Calculated properties

r2SCAN gives Mg₂ZnN₂ (#139) a net spin moment of 0.0 Bohr magnetons per atom.

PBE gives Na₃SbO₃ (#147) a net spin moment of 0.0 Bohr magnetons per atom.

r2SCAN predicts that ThCoB4 (I4/mmm) has a ΔEf of -0.4 eV atom⁻¹.

r2SCAN gives CaRhBi (#62) a calculated band gap of 0.0 eV.

r2SCAN gives GdAg₄Ge₂ (#65) a ΔEf of -0.3 eV atom⁻¹.

r²SCAN+U predicts that AgCoF₃ (#2) (remark: the magnetic order is undecided) has a largest atomic magnetic moment of 2.64 μB, a net magnetization of 0.00 T and a FM stabilisation energy against the most favourable competing order of 0.0 meV per magnetic atom.

PBE predicts that CaLa₂Te₄ (#166) has a net spin moment of 0.0 Bohr magnetons per atom.

r2SCAN gives V₂SiP (#31) a modulus of rigidity (G) of 117 GPa and a Young's modulus (Y) of 278 GPa.

r2SCAN gives Cs₂RbAu₃ (#164) a net spin moment of 0.0 Bohr magnetons per atom.

r2SCAN gives Mn₇WO₁₂ (#204) a net spin moment of 1.6 Bohr magnetons per atom.

r2SCAN gives 9R-BaMnO3 (R-3m) a mass per unit volume of 6.19 g/cm^3 and a cohesive energy of 5.38 eV atom⁻¹. Experimentally, BaMnO3 (β, hexagonal, P63/mmc) has a density of 6.11 g/cm³ (X-ray density).

r2SCAN predicts that Sr₂CaMgSi₂ (#11) has a net spin moment of 0.0 Bohr magnetons per atom.

PBE gives Cs₃Cr₂Br₉ (#160) an average volume per atom of 36 Å^3/atom. Experimentally, Cs3Cr2Br9 (P63/mmc) has a volume of 32.56 Å³/atom (diffraction).

r2SCAN gives W₃O₄Cl₈ (#1) a net spin moment of 0.0 Bohr magnetons per atom.

HSE06 predicts that Cs2KSrF6 (Fm-3m) has a calculated band gap of 0.0 eV.

r²SCAN+D4 predicts that Nb₃I₈ (#156) has a calculated band gap of 0.5 eV.